First-principles data

## hexagonal MoSi2N4 (space group P6_3/mmc)
HSE06 results
mean atomic volume: 10.9 Å³/atom

## orthorhombic La2GeTe7 (space group Cmm2)
vdW-DF-cx results
mean atomic volume: 30.7 Å³/atom

## Er2MoO6 (space group P2/c)
r²SCAN results
mean atomic volume: 12.0 Å³/atom
lab value: Er2MoO6 (C2/c): volume = 12.58 Å³/atom (diffraction)

## rhombohedral La2K3AsS2 (space group R-3m)
r²SCAN results
mean atomic volume: 39.2 Å³/atom

## rhombohedral Y2CF2 (space group R-3m)
r²SCAN results
mean atomic volume: 15.0 Å³/atom

## orthorhombic Pd2H3 (space group Fdd2)
r²SCAN results
mean atomic volume: 8.3 Å³/atom

## rhombohedral Ac2CTe (space group R-3m)
r²SCAN results
mean atomic volume: 30.6 Å³/atom

## trigonal SnB2O3F2 (space group P31m)
rev-vdW-DF2 results
mean atomic volume: 10.5 Å³/atom

## trigonal GaGe2AsH2Cl2 (space group P3m1)
r2SCAN+rVV10 results
mean atomic volume: 21.6 Å³/atom

## Na16In4SiTe12 (space group I23)
HSE06 results
mean atomic volume: 30.4 Å³/atom

## Re2IrAl2 (space group I4/mmm)
PBEsol results
mean atomic volume: 13.8 Å³/atom

## monoclinic Mg8AgLu2LiS12 (space group C2)
r²SCAN results
mean atomic volume: 18.4 Å³/atom

## Mn2Ru(CN)6 (space group P-31m)
r²SCAN results
mean atomic volume: 14.1 Å³/atom

## hexagonal NbNaSe2 (space group P6_3/mmc)
r2SCAN+rVV10 results
mean atomic volume: 20.1 Å³/atom
lab value: volume = 20.10 Å³/atom (diffraction)

## β-HfB2O5
r²SCAN results
mean atomic volume: 8.5 Å³/atom

## rhombohedral AgTaO3 (silver tantalate) (space group R-3c)
r²SCAN results
mean atomic volume: 12.1 Å³/atom
lab value: AgTaO3 (R3c): volume = 12.10 Å³/atom (diffraction)

## PmPt2B2C (space group I4/mmm)
r²SCAN results
mean atomic volume: 13.2 Å³/atom

## monoclinic AlAgTeS (space group Cc)
r2SCAN+rVV10 results
mean atomic volume: 25.2 Å³/atom

## trigonal InZn2PSe2 (space group P3m1)
r2SCAN+rVV10 results
mean atomic volume: 23.6 Å³/atom

## hexagonal Na3B4C4 (space group P-6m2)
r²SCAN results
mean atomic volume: 10.2 Å³/atom

## rhombohedral Al2Mg2C2S (space group R-3m)
HSE06+D3 results
mean atomic volume: 12.4 Å³/atom

## trigonal LaCaSiI3 (space group P3m1)
r²SCAN results
mean atomic volume: 36.6 Å³/atom

## orthorhombic Sc7O2N5 (space group Immm)
r²SCAN results
mean atomic volume: 11.2 Å³/atom

## orthorhombic TaSi2 (tantalum disilicide) (space group Fddd)
r²SCAN results
mean atomic volume: 14.6 Å³/atom
lab value: TaSi2 (P6422): volume = 14.47 Å³/atom (diffraction)

## Ni4Ta2O9 (space group Pbcn)
r2SCAN+U results
mean atomic volume: 10.6 Å³/atom

## hexagonal InCu3 (space group P6_3/mmc)
r²SCAN results
mean atomic volume: 13.8 Å³/atom

## hexagonal Ga4CaSr (space group P6/mmm)
r²SCAN results
mean atomic volume: 24.3 Å³/atom

## monoclinic TiIn2S5 (space group C2/m)
r2SCAN+rVV10 results
mean atomic volume: 22.0 Å³/atom

## Rb2Li2Mg3H4F6 (space group I4/mmm)
r2SCAN+rVV10 results
mean atomic volume: 11.7 Å³/atom

## half-Heusler RhHfSb
r²SCAN results
mean atomic volume: 20.5 Å³/atom

## Chevrel-phase Mo6LaSe8
r²SCAN results
mean atomic volume: 21.3 Å³/atom

## Mo2O (space group C2/m)
r²SCAN results
mean atomic volume: 12.2 Å³/atom